Calculated properties

Compound	Space group	experimental value	Method	Volume [Å³ per atom]
TaIr3	P63/mmc	TaIr3 (Pm-3m): volume = 14.67 Å³/atom (diffraction)	r2SCAN	15